Simulation summary

According to r2SCAN, Y(SeH)2Br in P2_1/m has a formation energy of -1.07 eV/atom.
At the r2SCAN+rVV10 level, Y3C2 in P-3m1 shows a formation energy of -0.43 eV/atom.
At the r2SCAN level, Zn2Sn3O8 in P6_3mc shows a formation energy of -1.71 eV/atom.
At the r2SCAN+rVV10 level, BaErCuS3 in Cmcm shows a formation energy of -2.02 eV/atom.
According to optB86b-vdW, rhombohedral Bi2Se3 in R-3m has a formation energy of -0.39 eV/atom. Measurements on it find a formation enthalpy of -139 kJ/mol, or -0.289 eV per atom (at 298 K, by electromotive force measurements).
According to r2SCAN+rVV10, TlBi3O4Cl2 in Amm2 has a formation energy of -1.38 eV/atom.
At the r2SCAN level, Zn15OsO16 in P1 shows a formation energy of -1.45 eV/atom.
At the HSE06 level, Zn2GeSiN4 in Pmn2_1 shows a formation energy of -0.53 eV/atom.
According to r2SCAN, LaRu3B2 in P6/mmm has a formation energy of -0.44 eV/atom.
At the r2SCAN level, C40 VGe2 shows a formation energy of -0.13 eV/atom.
At the r2SCAN level, Ti2ON in P4/mmm shows a formation energy of -2.24 eV/atom.
At the r2SCAN level, wurtzite-stannite Cu2ZnGeS4 in Pmn2_1 shows a formation energy of -0.56 eV/atom.
According to r2SCAN+rVV10, AlAsO3 in R-3 has a formation energy of -2.34 eV/atom.
At the r2SCAN+rVV10 level, Wadsley–Roth Nb9VO25 shows a formation energy of -2.89 eV/atom.
At the HSE06 level, Pb4Zr3TiO12 in P1 shows a formation energy of -2.48 eV/atom.
At the r2SCAN level, MoPd4 in R-3m shows a formation energy of -0.02 eV/atom.